Calculated properties

In experiments on CuSCN (rhombohedral beta-CuSCN, R3m), the smallest direct gap is 3.84 eV (film, UV-vis absorption). When 3R beta-CuSCN is calculated with HSE06, the theoretical smallest valence-to-conduction band separation at the same k-point is 3.77 eV.

We ran HSE06 on sodalite-type Al₆Ca₄O₁₂S (space group I4̄3m, No. 217) and found that its theoretical smallest valence-to-conduction band separation at the same k-point is 4.95 eV.

In the lab, NbInBi2O7 (Fd-3m) shows a band gap of 2.7 eV and an optical gap of 2.7 eV (powder, diffuse reflectance). When NbInBi₂O₇ (space group Imma, No. 74) is calculated with HSE06, the theoretical smallest valence-to-conduction band separation at the same k-point is 3.12 eV, the theoretical Eg (with SOC) is 2.73 eV, the ρ is 8.16 g/cm³ and the energy above the convex hull of competing phases is 66 meV atom⁻¹.

When Ag₅LaBa₂Se₆ (space group C2/m, No. 12) is calculated with HSE06, the theoretical smallest valence-to-conduction band separation at the same k-point is 2.13 eV and the theoretical Eg (with SOC) is 1.93 eV.

We ran HSE06 on PtSiSb (space group Pbca, No. 61) and found that its theoretical smallest valence-to-conduction band separation at the same k-point is 0.58 eV and its theoretical Eg (with SOC) is 0.40 eV.

We ran HSE06 on ScAlB₂O₆ (space group R3̄, No. 148) and found that its theoretical smallest valence-to-conduction band separation at the same k-point is 6.76 eV, its ρ is 3.53 g/cm³ and its energy above the convex hull of competing phases is 14 meV atom⁻¹.

When BiSe₂ (space group C2/m, No. 12) is calculated with HSE06, the theoretical smallest valence-to-conduction band separation at the same k-point is 1.33 eV and the theoretical Eg (with SOC) is 0.72 eV.

When Bi₂CeO₄Se (space group P4/mmm, No. 123) is calculated with HSE06, the theoretical smallest valence-to-conduction band separation at the same k-point is 1.50 eV and the theoretical Eg (with SOC) is 0.72 eV.

As measured, Bi3SbO7 (P-1) has a band gap of 2.71 eV (powder, UV-vis diffuse reflectance). We ran HSE06 on Bi₃SbO₇ (space group P1̄, No. 2) and found that its theoretical smallest valence-to-conduction band separation at the same k-point is 3.73 eV, its ρ is 8.61 g/cm³ and its energy above the convex hull of competing phases is -12 meV atom⁻¹.

When GdAgNa₂Br₆ (space group P2₁/c, No. 14) is calculated with HSE06, the theoretical smallest valence-to-conduction band separation at the same k-point is 4.39 eV.

We ran HSE06 on MnGeN₂ (space group Pna2₁, No. 33) and found that its theoretical smallest valence-to-conduction band separation at the same k-point is 3.18 eV.

When half-Heusler PbNiZr is calculated with r²SCAN+rVV10, the theoretical smallest valence-to-conduction band separation at the same k-point is 1.18 eV and the theoretical Eg (with SOC) is 0.46 eV.

We ran HSE06 on pyrochlore Ru₂Gd₂O₇ and found that its theoretical smallest valence-to-conduction band separation at the same k-point is 1.77 eV.

When NbAg₃Te₄ (space group P4̄3m, No. 215) is calculated with HSE06, the theoretical smallest valence-to-conduction band separation at the same k-point is 2.02 eV.

We ran HSE06 on CsYHgTe3 (space group Cmcm) and found that its theoretical smallest valence-to-conduction band separation at the same k-point is 1.74 eV and its theoretical Eg (with SOC) is 1.49 eV.

As measured, LaBiOS2 (P4/nmm) has a band gap of 1.0 eV (tetragonal layered, CeOBiS2 type, powder, diffuse reflectance) and a band gap of 1.1 eV (layered BiS2-type, ceramic, 300 K, ultraviolet photoemission). When LaBiOS2 (space group P4/nmm) is calculated with HSE06, the theoretical smallest valence-to-conduction band separation at the same k-point is 1.25 eV and the theoretical Eg (with SOC) is 0.68 eV.

We ran r²SCANh on Bi₇LuGe₆O₂₄ (space group R3, No. 146) and found that its theoretical smallest valence-to-conduction band separation at the same k-point is 5.00 eV, its theoretical Eg (with SOC) is 4.49 eV, its ρ is 7.12 g/cm³ and its energy above the convex hull of competing phases is 22 meV atom⁻¹.

When Hg2Nb2O7 (Fd-3m) is measured, the band gap is 1.8 eV. When Hg2Nb2O7 (space group Fd-3m) is calculated with HSE06, the theoretical smallest valence-to-conduction band separation at the same k-point is 2.63 eV and the theoretical Eg (with SOC) is 1.97 eV.

We ran HSE06 on pyrite-type SnN₂ and found that its theoretical smallest valence-to-conduction band separation at the same k-point is 2.59 eV and its theoretical Eg (with SOC) is 2.33 eV.

When Ag3P2O7 (space group Imma) is calculated with HSE06, the theoretical smallest valence-to-conduction band separation at the same k-point is 1.27 eV and the theoretical Eg (with SOC) is 1.27 eV.

When Mo₃Ca₂O₈ (space group P1̄, No. 2) is calculated with r²SCAN+U+rVV10, the theoretical smallest valence-to-conduction band separation at the same k-point is 1.60 eV.

In the lab, K2ZnSe2 (Ibam) shows a band gap of 3.4 eV (powder, diffuse reflectance). When K2ZnSe2 (space group Ibam) is calculated with HSE06, the theoretical smallest valence-to-conduction band separation at the same k-point is 3.21 eV.

We ran HSE06 on Pt₃Cs₂Se₄ (space group Fmmm, No. 69) and found that its theoretical smallest valence-to-conduction band separation at the same k-point is 2.39 eV and its theoretical Eg (with SOC) is 2.20 eV.

When NaPO3 (space group P-1) is calculated with HSE06, the theoretical smallest valence-to-conduction band separation at the same k-point is 7.33 eV.